DFT results

| formula | symmetry | case | functional | remark | result | measured |
|---|---|---|---|---|---|---|
| rhombohedral zinc titanium hydride ZnTiH$_{6}$ | R$\bar{3}$m, No. 166 | - | HSE06 hybrid DFT | - | computed energy gap 0.00 eV | - |
| tetragonal Tl$_{2}$Ag$_{2}$SeS | I$\bar{4}$m2, No. 119 | - | DFT (PBEsol) | - | volume 23.5 A^3/atom | - |
| triclinic Si$_{4}$AsN$_{3}$O$_{2}$ | P1, No. 1 | P1 site ordering, fraction of unlike pairs = 42% | SCAN | doubtful: it includes the strain energy of another functional's geometry | heat of formation -1.45 eV atom⁻¹ | - |
| triclinic C$_{10}$H$_{16}$O$_{5}$ | P1, No. 1 | at 1 GPa | r²SCAN+D3(BJ) | - | volume 7.6 A^3/atom | C10H16O5 (P1) at ambient pressure: volume 8.60 Å³/atom (200 K, diffraction) |